low-density a-InGaZnO₄ model with ρ = 5.53 g·cm⁻³, O atom (bonded to 2 In and 1 Ga at 1.86 to 2.13 Å), undefected host, quenched structure no. 2 by LAK on r2SCAN geometries (remark: such values missed their lab check; a learned potential made the glass) => quadrupole coupling C_Q of ¹⁷O 4.67 MHz
Σ3 [11̄0]((11 11 1̄)/(115)) asymmetric tilt GB of fcc Al by DFT-PBEsol (remark: the same calculation in r2SCAN missed its lab check) => grain boundary energy 0.312 J/m²
reaction RhH(PF3)4(g) + SiCl4(g) + 3/2 H2(g) → RhSi(s) + 4 PF3(g) + 4 HCl(g) by CCSD(T) with measured sublimation enthalpies and rev-vdW-DF2's formation energy of the solid => reaction enthalpy at 298 K 3.15 eV
HfO₂(1̄11) (monoclinic, fluorinated surface, 18.3 F/nm²), reaction Hf(NH2)* + 3 F* → Hf vacancy + HfF3(NH2)(g) at a top Hf atom (originally bonded to already come out onto the surface, 6.3 Å from its site, and has 6 F), rebuilt surface structure, A_cell = 1.31 nm² by ωB97M-V//r2SCAN+rVV10 (remark: not checked against measurements; the surface has many rebuilt forms, and lower ones may exist; the surface is metastable, as it has a lower form) => desorption energy of the etch product 3.25 eV
O vacancy near the amorphous Al₂O₃/amorphous SiO₂ interface, 2.6 Å deep in the a-Al₂O₃ layer measured from interface 1, bonded to 3 Al by DFT-HSE06 (remark: one site in one model; one charge is only metastable; the glass itself may hold the carrier; this method missed its lab check) => transition level above valence band of amorphous Al2O3 (0/-1) 5.98 eV, transition level below conduction band of amorphous Al2O3 (0/-1) -0.55 eV, transition level above valence band of amorphous SiO2 (0/-1) 6.50 eV, transition level below conduction band of amorphous SiO2 (0/-1) 0.97 eV
amorphous In-Ga-Zn oxide (In:Ga:Zn = 1:3:2), Zn atom (bonded to 4 O; 2.91 Å from the defect) at interstitial H (charge -1; as H on metal; nearest metals In at 1.8 Å, Zn at 2.2 Å, Zn at 2.9 Å, Zn at 2.9 Å and Ga at 3.1 Å) by DFT-r2SCAN (remark: not checked against measurements; a learned potential made the glass; usually not the lowest form at this charge; includes a lasting rearrangement of the glass; without the cell's charged background, about 0.2 eV higher per unit of positive charge; with the core hole its sign may differ) => initial-state Zn 1s binding-energy shift (relative to its element's mean in the defect-free film) -0.17 eV, initial-state Zn 1s binding-energy shift (relative to the same atom without the defect) 0.02 eV
In-Ga-Zn oxide (amorphous, 3:2:1 metal atomic ratio), In atom (bonded to 4 O; to 5 O without the defect; 2.74 Å from the defect) at an O vacancy holding two H (charge +2; as one H on metal and a hydroxyl; the missing O was bonded to 2 In, 1 Ga and 1 Zn; nearest metals Ga at 1.9 Å, Zn at 2.4 Å, In at 2.7 Å, In at 3.0 Å and In at 3.7 Å) by LAK on r2SCAN geometries (remark: such values missed their lab check, which had only other elements; a learned potential made the glass) => quadrupole coupling C_Q of ¹¹⁵In -399 MHz
gas-phase reaction Si(CH3)3(N(CH3)2) + Si(OH)2(OSiH3)2 → Si(CH3)3(OSi(OH)(OSiH3)2) + HN(CH3)2, second reactant: a molecular model of a geminal silanol; surface modeled: silica by r2SCAN-D4//ωB97X-D3(BJ) (remark: not checked against measurements) => reaction enthalpy at 298 K -76.4 kJ/mol
SnF₄ (001), reaction Sn(hfac)3* + F* + Hhfac(g) → Sn(hfac)4* + HF(g) at a top Sn atom (originally bonded to 6 F), 1.65 nm² surface cell by r2SCAN+rVV10 (remark: not checked against measurements; a state may be metastable; crowded by its periodic images) => reaction energy of the ligand's uptake 1.03 eV
unsupported ultrathin film of rutile-phase TiO₂ (P42/mnm) consisting of 6 cation planes parallel to (100), 2×2 supercell, 1 NH₃ adsorbed on each surface per 54 Å² cell by r2SCAN+rVV10 (remark: not checked against measurements) => surface stress along the cell's 5.90 Å edge (positive if tensile) 1.61 N/m, surface stress perpendicular to the cell's 5.90 Å edge (positive if tensile) -1.28 N/m, magnitude of the shear surface stress along the cell's 5.90 Å edge 0.00 N/m
In-Ga-Zn oxide (amorphous, 1:1:2 metal atomic ratio), In atom (bonded to 6 O at 2.13 to 2.23 Å), undefected host, quenched structure no. 4 by DFT-r2SCAN (remark: such values missed their lab check, which had only other elements; a learned potential made the glass) => quadrupole coupling C_Q of ¹¹⁵In -73 MHz, field-gradient asymmetry η 0.13
Pca2₁ HfO₂ with Zr on 50% of cation sites, the dopants filling neighbouring cation planes one after another along a, cell and ions relaxed to zero stress, Hf₁₆Zr₁₆O₆₄ cell, single-domain state, 1 along the long axis, 3 along P measured from the fluorite phase by DFT-PBEsol (remark: not checked against measurements) => elastic constant C44 87 GPa, elastic constant C55 89 GPa, elastic constant C66 128 GPa
otherwise H-terminated GaN(0001) under +1.5% in-plane strain, reaction NH2* + H* → NH3(g) (recombinative desorption) at two neighbouring top atoms (Ga-NH2 and Ga-H), H on 3 of every 4 surface atoms, 1.08 nm² slab cell by transition-state theory on rev-vdW-DF2//r2SCAN+rVV10 (remark: r2SCAN+rVV10 missed its lab check on barriers; the products lie above the transition state) => log10 of the rate constant of crossing the barrier in s⁻¹ (700 °C) 6.9, log10 of the rate constant of crossing the barrier in s⁻¹ (900 °C) 7.9, log10 of the rate constant of crossing the barrier in s⁻¹ (1100 °C) 8.6
SrPd₂Ge₂ (I4/mmm, No. 139), crystal structure from r2SCAN by DFT-r2SCAN => product ρλ of resistivity and mean free path (constant mean free path, along a) 10.8 ×10⁻¹⁶ Ω m², product ρλ of resistivity and mean free path (constant mean free path, along c) 12.3 ×10⁻¹⁶ Ω m², product ρλ of resistivity and mean free path (constant mean free path, from the conductivity's mean over directions) 11.3 ×10⁻¹⁶ Ω m²
Si3Ge (P-4m2) with In on 1.56% of the Ge sites (1.9×10²⁰ cm⁻³), ordered alloy, periodic array of neutral dopants, at the undoped r2SCAN lattice, no spin-orbit coupling by TASK on r2SCAN geometries (remark: not checked against measurements) => shift of the valence band edge on doping (aligned at the host's cores) 0.080 eV, spectral weight kept by the valence band edge 84 %, share of the valence band edge on In 3.8 %, shift of the conduction band edge on doping (aligned at the host's cores) 0.017 eV, spectral weight kept by the conduction band edge 99 %, share of the conduction band edge on In 0.5 %
gas-phase EI fragmentation pathway IrO₂Br₂ + e⁻ → IrOBr₂ + O⁺ + 2e⁻ by r2SCAN-D4//ωB97X-D3(BJ) (remark: not checked against measurements) => thermochemical threshold energy at 0 K 17.42 eV
interstitial boron just below the rhodium (111) surface, 1.8 boron atoms per nm², in the most stable of the sites lying up to 2.15 Å under the surface by rev-vdW-DF2 => largest displacement of a host atom 0.27 Å, strain energy of the host lattice 0.94 eV
(211) NiAl surface (Pm3̄m, No. 221), slab thickness 16.3 Å, 1×1 surface unit cell, geometry optimized, interplanar distance at the cut 1.17 Å, mixed Ni/Al termination on both faces by DFT-r2SCAN => work function 4.46 eV; vs experimental value: NiAl (CsCl structure (B2), Pm-3m): work function = 4.81 eV ((110) face, photoemission low-energy cutoff)
wurtzite CdSe (P6₃mc, No. 186), interstitial silicon atom, μi = μi(pure element) for every species by r2SCAN+rVV10 with HSE06 band edges (remark: a lower state may be missing; not checked against measurements) => formation energy with Fermi level in mid gap 2.12 eV, most stable charge with Fermi level in mid gap 2 e
gas-phase reaction AuMe(NMe3) → AuMe + NMe3 by r2SCAN-D4//PBE0-D3(BJ) (remark: this method missed its lab check) => bond dissociation enthalpy at 298 K 134.0 kJ/mol
Si, complex of antimony on a lattice site and an interstitial carbon atom, charge 0, spin 1/2, about Cs symmetry, nucleus: Sb with 4 Si at 2.57 to 2.67 Å, part of the defect, 3.29 Å from the atom with the most spin by DFT-HSE06 (remark: the isotropic part lacks core polarization) => isotropic ¹²¹Sb hyperfine coupling a 539 MHz, axial ¹²¹Sb hyperfine coupling b (A∥ = a + 2b) -27.4 MHz
Sr-site-substituted SrTiO₃ in the perovskite structure (1 Ba per 4 f.u.), (001) film clamped to the lattice of SrMoO3, space group Pmm2 by HSE06 on r2SCAN+rVV10 geometries (remark: not checked against measurements; for one orientation of the dopants) => theoretical band gap 3.55 eV
thermal ALD of NiSi on Ni/Si-terminated NiSi(111) from NiCp(NO), then SiCl4, then H2, doses: 10 Pa for 2 s then 100 Pa for 10 s then 100 Pa for 10 s, with 5 s purges by a mean-field microkinetic model on RPBE//rev-vdW-DF2 (worse than guessing on published processes) (remark: this model missed its lab check; the model has no sink for the precursor's carbon, so any that stays limits growth; saturation is unsure, as dense layers rebuild the surface; no growth of NiSi, with solid C favoured; that may be false, as this functional puts deposition too far uphill; a gap in growth may be false, as a full layer can jam in the model) => net Ni growth per cycle (400 °C) 0.00 atoms/nm², net Si growth per cycle (400 °C) 0.00 atoms/nm²
amorphous SiO₂ surface with an OH density of 4.1 nm⁻², HfCl4 adsorbed on a full inhibitor layer of butyltrihydroxysilane (bound by Si(nBu)(OH)3 + H* → SiC4H11O2* + H2O; 2.8 per nm²), 1.45 nm² supercell by r2SCAN+rVV10 (remark: not checked against measurements; one patch of a glass that a learned potential made; the slab has a lower form) => molecular adsorption energy (negative if bound) -1.63 eV
amorphous Al₂O₃ with an orthorhombic HfO₂(100) overlayer, O atom (bonded to 1 Al at 1.75 Å and 2 Hf at 2.10 to 2.13 Å; at the interface) in a stack by DFT-HSE06 (remark: one small model of the interface) => intrinsic-atomic-orbital (IAO) charge of O (ground state) -0.82 e
adsorbed NH₃ on a bare β-Si₃N₄ (101̄0) surface, molecular adsorption, coverage 0.76 nm⁻² by r2SCAN+rVV10 (remark: not checked against measurements) => adsorption energy (negative if bound) -2.19 eV
OSiO on Mo(110) by r2SCAN+rVV10//rev-vdW-DF2 (remark: the same calculation in rev-vdW-DF2 missed its lab check) => formation energy (against H2O(g), SiH4(g) and H2(g)) -3.31 eV
CaGeO₃ (perovskite), Pnma, cell relaxed at zero pressure, pseudocubic frame with a ≤ b ≤ c by DFT-PBEsol => lattice constant a 3.725 Å, lattice constant b 3.734 Å, lattice constant c 3.734 Å, volume per formula unit 51.94 Å³
gas-phase reaction Zn(N(CH3)2)(C2H5) → ZnH(C2H5) + CH3NCH2 by rev-vdW-DF2//PBE0-D3(BJ) (remark: not checked against measurements) => reaction enthalpy at 298 K 97.3 kJ/mol
clean TiN(100), C atom (bonded to O and 2 C) of intact adsorbed hexafluoroacetylacetone (enol), surface coverage 0.86 nm⁻² by PBEsol ΔSCF on r2SCAN+rVV10 geometries (remark: not checked against measurements; at best metastable, as a reacted form is lower) => core-level C 1s binding-energy shift (relative to C bonded to O and 2 C in gaseous Hhfac, 1.23, 1.43 and 1.54 Å from its heavy neighbours, after adding the adsorbate-free surface's work function) -5.17 eV
RuAl (Pm-3m), in uniaxial strain normal to (100), lateral lattice held by DFT-r2SCAN (remark: run without spin, though a magnetic state lies lower at the highest stress) => distance between the Ru-Ru neighbours that the load stretches most (at 15% tensile strain) 3.428 Å
gas-phase ligand exchange Rh(MeCp)(chd) + AlH3 → RhH(chd) + AlH2(MeCp), chd: 1,3-cyclohexadiene by ωB97X-D3(BJ) => reaction entropy at 298 K and 1 bar 56.1 J/(mol K), zero-point contribution to the reaction enthalpy 2.8 kJ/mol